Simulation summary

[hybrid DFT (HSE06)] rhombohedral ScIn2AlO6 (scandium indium aluminum oxide) in R3, No. 146, at 5 GPa: calculated smallest direct gap = 4.866 eV
[DFT (LDA)] diamond-cubic Ge in Fd-3m, No. 227: volume = 22.3 Å³ per atom; vs experiment: volume = 22.63 Å³/atom (298 K, diffraction)